First-principles data

S3SeSnV in P3m1 (under 6 GPa pressure) was studied in r2SCAN+rVV10, where its average DOS within approximately ±0.2 eV of the Fermi level equals 0.280 states/eV per atom, its degree of spin polarisation around E_F equals -20.63 % and its largest single-site spin moment (m_max) equals 1.027 μ_B.
TaNb2CO2 in Cm was studied in TPSS, where its average DOS within approximately ±0.2 eV of the Fermi level equals 0.524 states/eV per atom.
Within rVV10, rocksalt thorium nitride is found to have a C44 of 74.98 GPa, a ν_H of 0.284, a longitudinal sound speed in the polycrystalline material of 5.019 km s⁻¹, a transverse sound velocity v_t of the polycrystalline aggregate of 2.755 km s⁻¹ and a Debye temperature (elastic) of 350.6 K. When it is measured, the Debye temperature is 284 K (calorimetric).
2H-SSeW was studied in PBE+D3(BJ), where its atomic volume equals 18.6 Å³/atom.
Within PET-OMat-S (machine-learned potential), Co4FeNi3 in P-4m2 (remark: without LO-TO splitting) is found to have a highest-frequency Γ mode without LO–TO splitting of 263 cm⁻¹.
Within PET-MAD-S 1.6 (machine-learned potential), Al2HfN5Zr2 in R-3m is found to have a bulk modulus K of 221 GPa.
Within PBE, Ni2PdPt in P4/mmm is found to have a volumetric mass density of 13.05 g/cm³, a nearest-neighbor distance averaged over all atoms of 2.633 Å, a lattice parameter a of 2.716 Å, a unit cell dimension c of 7.223 Å and a mean distance between the nickel site and the 12 closest atoms of 2.663 Å.
Within MACE-MPA-0 (machine-learned potential), Al3Pt2 in P-3m1 (-2.4% (0001) biaxial strain, out-of-plane dimension fixed) is found to have a frequency of the lowest Γ-point optical mode (negative values denote imaginary frequencies) of 114.0 cm⁻¹.
Within PBE, h-tungstia in P6/mmm is found to have a Hill shear modulus of 115.8 GPa, a polycrystalline Young's modulus (Hill) of 285.6 GPa, a C11 of 378.4 GPa, a C12 of 86.23 GPa and a C13 of 30.01 GPa.
CeScSi-type GdGeTi was studied in PBEsol, where its lattice parameter a equals 4.002 Å, its unit cell dimension c equals 15.47 Å, its volumetric mass density equals 7.444 g/cm³, its nearest-neighbor distance averaged over all atoms equals 2.805 Å, its smallest first-neighbour distance of gadolinium equals 2.959 Å and its maximum first-shell Gd–neighbour separation r_max equals 3.648 Å. In the lab, it shows a = 4.06, c = 15.412 Å (diffraction).
SrAl2PbO6 in I-42m (on the lattice of SrAl2TiO6) was studied in r2SCAN, where its orientationally averaged effective hole mass (harmonic average) equals 1.437 m_0.
Within PBE, ordered Ge0.5Sn0.25Si0.25N in I-4 (remark: doubtful: it includes the strain energy of another functional's geometry) is found to have an enthalpy of formation of 0.23 eV/atom.
Within r2SCAN+D3(BJ), silver gallium disulfide in P-6m2 is found to have an average DOS within approximately ±0.2 eV of the Fermi level of 0.345 states/eV per atom.
ordered MgSn0.5Ge0.5O3 in R3 was studied in mBJ, where its orientationally averaged effective hole mass (harmonic average) equals 2.277 m_0.
Within PBE, AlCe2O6Ru in I4/m is found to have a largest single-site spin moment (m_max) of 0.586 μ_B.
Within PBEsol, RuPd in Pm-3m (remark: doubtful: it includes the strain energy of another functional's geometry) is found to have an enthalpy of formation of 0.52 eV/atom.
Within PBE+U, LiGaVO4 in C2/c is found to have a lattice parameter a of 8.240 Å, a length of lattice vector b of 8.602 Å, a unit cell dimension c of 5.874 Å and a β (conventional cell) of 134.4 °.
O8Pb3Ta2 in C2 was studied in PBEsol, where its mean distance between the tantalum site and the 4 closest atoms equals 1.892 Å.
Within PBEsol, ordered Hg0.5Zn0.5Te in Pm is found to have an enthalpy of formation of -0.08 eV/atom.
Within PBEsol, Ge2NbSi2Ti3 in Pmmm (-1% [001] uniaxial strain) is found to have an average DOS within approximately ±0.2 eV of the Fermi level of 0.606 states/eV per atom, a strain energy per atom of 0.600 meV per atom and a stress along the uniaxial loading direction (positive for tension) of -1.329 GPa.
Within PBEsol, HfS4Sn in P-4m2 is found to have a calculated E_gap of 0.00 eV.
ordered GaAs0.5Sb0.5 in P-4m2 was studied in PET-OMat-S (machine-learned potential), where its atomic volume equals 26.8 Å³/atom.
Within MACE-MPA-0 (machine-learned potential), ordered TiTaSi1.5Ge0.5 in Pmm2 is found to have an enthalpy of formation of -0.37 eV/atom.
Al2NiRu in P4/mmm (-1% [100] uniaxial strain) was studied in WC, where its atomic volume equals 12.6 Å³/atom.
Within PBE, Mg2CdZnS4 in I-42m (+2.4% biaxial strain in the (001) plane) is found to have a strain perpendicular to the (001) plane of -3.409 %.
Within PET-OMat-S (machine-learned potential), Pb2Pd in I4/mcm (-0.5% (001) biaxial strain) is found to have an atomic volume of 24.4 Å³/atom. When unstrained Pb2Pd (I4/mcm) is measured, the volume is 22.95 Å³/atom (diffraction).
CaNiZn in Imma (under 3 GPa pressure) was studied in PBEsol, where its average DOS within approximately ±0.2 eV of the Fermi level equals 0.620 states/eV per atom.
A nanosheet of ordered WS1.5Se0.5 was studied in LDA (remark: doubtful), where its average electron effective mass equals 0.40 m_0.
Within PBEsol, BaCa2Ti3O9 in Cmmm (+1.5% biaxial strain in the (100) plane) is found to have a strain energy per atom of 5.443 meV per atom and a mean in-plane normal stress in the tension-positive convention of 5.120 GPa.
Within PBEsol, cubic cadmium(II) telluride (-3% (001) biaxial strain) is found to have a frequency of the lowest Γ-point optical mode (negative values denote imaginary frequencies) of 144.3 cm⁻¹.
MgO5SiSn in Amm2 (+0.8% [001] uniaxial strain) was studied in r2SCAN+SOC, where its atomic volume equals 11.1 Å³/atom.
Li2CSe3 in P63/mcm was studied in PBEsol, where its enthalpy of formation equals -0.28 eV/atom.